First-principles data

* Li3AsO4 (Pmn21): PBE volume 10.8 A^3/atom
* La2FeAlO6 (P4/mmm), at 4 GPa: PBE (remark: doubtful) magnetization M 0.25 μB/atom
* LaTaO4 (Cmc21), +1.5% shear strain between [100] and [010]: r2SCAN electron effective mass m* 1.52 m0
* Mo8N5 (P-4m2): PBEsol electronic density of states near the Fermi level (within about 0.4 eV) 0.586 states/eV per atom
* ordered InSb0.25P0.75 (P-43m), on the lattice of In4SbAs3: r2SCAN+D3(BJ)-ATM bulk modulus 43 GPa
* HfSn3O8 (C2/m), +0.8% biaxial strain in the (001) plane: SevenNet-l3i5 (machine-learned potential) E_strain 1.218 meV per atom, half-trace of the in-plane stress tensor (compression negative) 1.936 GPa
* RuCu (P-6m2): BLYP electronic density of states near the Fermi level (within about 0.2 eV) 1.410 states/eV per atom, ⟨vF⟩ 3.310 10⁵ m/s
* hexagonal-diamond Ge (P63/mmc), -2% biaxial strain in the (0001) plane: PBE volume 23.2 A^3/atom [expt.: unstrained Ge (Fd-3m): volume 22.63 Å³/atom (298 K, diffraction)]
* Mn2GeMoO7 (Cm): PBEsol largest local magnetic moment (spin contribution) 3.850 μ_B
* Ga4PAs2Sb (Pm), -3.6% biaxial strain in the (001) plane, other dimensions held: PBE E_strain 31.88 meV per atom, half-trace of the in-plane stress tensor (compression negative) -6.152 GPa
* Co2PtPd (Cmmm), -2% uniaxial strain along [001]: PBE longest Pt–neighbour distance in the first coordination sphere 2.683 Å, average lateral strain 0.542 %
* K2CuSb (Cmcm): PET-OMAD-S (machine-learned potential) volume 31.3 A^3/atom
* rock-salt SnS (Fm-3m): r2SCAN+SOC bulk modulus 59 GPa [expt.: SnS (Pnma): bulk modulus 36.6 GPa (synchrotron powder XRD under pressure)]
* LiAlTe2 (R3m): PBEsol (remark: without LO-TO splitting) highest optical phonon frequency at Γ 406 1/cm
* FeSi-type RuSi (P213): WC volume 13.0 A^3/atom
* CaMgTe2 (P3m1), +3.6% biaxial strain in the (0001) plane, other dimensions held: PBEsol mean NN distance 2.905 Å, minimum distance from Mg to its nearest neighbors 2.820 Å, longest Mg–neighbour distance in the first coordination sphere 2.947 Å
* KLiNb2O6 (R3): SevenNet-0 (machine-learned potential) volume 13.2 A^3/atom
* CdSnSeTe (R3m): PBE formation enthalpy -0.40 eV/atom
* ZrW5N6 (P-31m): PBE lattice constant a 4.999 Å, c-axis lattice parameter 5.822 Å, crystallographic density Dx 14.42 g/cm3, mean NN distance 2.196 Å, minimum distance from W to its nearest neighbors 2.179 Å, longest W–neighbour distance in the first coordination sphere 2.224 Å
* MgGeN2 (R-3m), +1% biaxial strain in the (0001) plane: MACE-MPA-0+D3(BJ) (machine-learned potential) (remark: without LO-TO splitting) highest optical phonon frequency at Γ 626 1/cm
* marcasite FeTe2 (Pnnm), -1% uniaxial strain along [010]: PBE (remark: without LO-TO splitting) highest optical phonon frequency at Γ 265 1/cm
* CsNaMgSe2 (P-4m2): PBEsol volume 31.8 A^3/atom
* Sr2MgBiO6 (Fm-3m): r2SCAN formation enthalpy -2.14 eV/atom
* Pb2ZnS2Se (P-3m1): PET-OMat-S (machine-learned potential) formation enthalpy -0.47 eV/atom
* SnSi2Ge3 (Cm), Cm order: PBE E − E(Cc ordering) 17.25 meV per atom
* In3Se2S (Cm), +2% biaxial strain in the (100) plane, other dimensions held: LDA (remark: doubtful: the gap is so narrow that the bands may be inverted) reciprocal of the direction-averaged inverse hole effective mass 0.084 m0
* orthorhombic perovskite NaMgF3, +2.25% biaxial strain in the (001) plane: PBEsol ε(0) 8.1
* Ta2CSi (R-3m): PET-MAD-S 1.6 (machine-learned potential) Voigt–Reuss–Hill shear modulus 81.54 GPa, Young's modulus E in the Hill approximation 216.2 GPa, elastic stiffness c11 291.5 GPa, elastic stiffness c12 133.1 GPa, elastic stiffness c13 169.1 GPa, elastic stiffness c33 355.4 GPa
* FeCoAgPb (F-43m): EAM (force field) elastic stiffness c11 113.5 GPa, elastic stiffness c12 117.8 GPa, elastic stiffness c44 29.85 GPa
* GeSb2Te4, sheet, +2% uniaxial strain along a shortest lattice vector: PBE mean NN distance 3.004 Å, z_max − z_min of the atomic positions 10.80 Å, minimum distance from Ge to its nearest neighbors 3.007 Å, longest Ge–neighbour distance in the first coordination sphere 3.025 Å, resulting in-plane strain in the transverse direction -0.444 %
* In4Te2SeS (P3m1): GW (G₀W₀@PBEsol) (remark: doubtful: the step to a band edge, which was taken from another method's bands, may not hold here) calculated VBM–CBM gap 0.00 eV
* 4H-ZnS, started as P63mc (form 2): PBEsol volume 19.2 A^3/atom [expt.: volume 19.81 Å³/atom (4-layer polytype, diffraction)]